| Compound | Symmetry | System | Theory | Remark | Result | observed |
|---|---|---|---|---|---|---|
| Nb6PtAl | Pm-3 | Zn replacing Al, 1 out of 4 | DFT (PBEsol) | - | substitution energy 0.67 eV | - |
| PbO | Pnma | - | vdW-DF | - | computed E_g 1.81 eV | PbO (tetragonal alpha-PbO, P4/nmm): band gap 1.9 eV (optical measurement) |
| ordered Cd0.2Hg0.6Zn0.2Te | Imm2 | - | DFT (PBEsol) | - | lowest optical-branch frequency at the BZ center (negative for an imaginary mode) 18.77 cm-1 | - |
| MgPt2Ni | P4/mmm | neutral vacant Mg site, 32-atom supercell | DFT (r2SCAN) | doubtful | net magnetic moment of the simulation cell (spin only) 9.712 μ_B | - |
| Ca2SnS4 | Ama2 | neutral S vacancy (site 3 of 3), 28-atom cell, from the pure elements | DFT (r2SCAN) | - | ΔE_f 1.42 eV | - |
| InSnTe | R-3m | isolated sheet, 1L nanosheet | HSE06+D3(BJ) | doubtful: it includes the strain energy of another functional's geometry | enthalpy of formation -0.14 eV/atom | - |
| Fe3PtNi4 | R-3m | neutral vacant Fe site, 32-atom supercell | DFT (r2SCAN) | - | DOS within ~0.4 eV of E_F 0.741 states/eV per atom; spin polarisation near the Fermi level -64.32 %; net magnetic moment of the simulation cell (spin only) 46.62 μ_B; largest on-site spin moment 3.151 μ_B | - |
| MgRh2Bi4 | R-3m | (10-11) surface, 11.6 Å film | DFT (r2SCAN) | - | E_vac − E_F 4.10 eV | - |